formula	space group	case	functional	remark	atomic volume [Å3/atom]	experiment
Li2InFeS4	F222	-	DFT-PBE	-	17.9	-
FePtPd₂Ni₄	Pmm2	-	EAM (force field)	-	12.4	-
L10 NiFe	-	-	DFT-PBE	-	11.4	volume 11.49 Å³/atom (diffraction)
Lu₂YSc₃O₉	P3m1	(0001) plane strained biaxially by +1.5%	PET-MAD-S 1.6 (machine-learned potential)	-	12.1	-
Mg2SnGeN4	Pc	-1% biaxial strain in the (001) plane	DFT-PBEsol	-	12.7	-
SrCaMn₂Bi₄	P4mm	+1.2% [100] uniaxial strain	PET-OMat-S (machine-learned potential)	not the ground state	29.2	-
BiSbSe₃	R3m	-	r²SCAN+D4	-	28.3	-
sodium metaantimonate (NaSbO₃)	P4/mbm	-	DFT-PBEsol	-	11.7	NaSbO3 (R-3): volume 12.92 Å³/atom (diffraction)
lanthanum aluminium oxide (LaAlO₃)	I4/mcm	-1% [001] uniaxial strain	DFT-PBE	-	11.1	unstrained LaAlO3 (Pm-3m): volume 11.11 Å³/atom (diffraction)
Zn2SSe	P3m1	-0.8% biaxial strain in the (0001) plane	PET-OMat-S (machine-learned potential)	-	21.7	-
Hf3Zr3TiN7	I4mm	-3.6% biaxial strain in the (100) plane	PET-MAD-S 1.6 (machine-learned potential)	-	11.1	-
anatase HfO2	I41/amd	-	SCAN	-	13.7	HfO2 (P21/c): volume 11.53 Å³/atom (diffraction)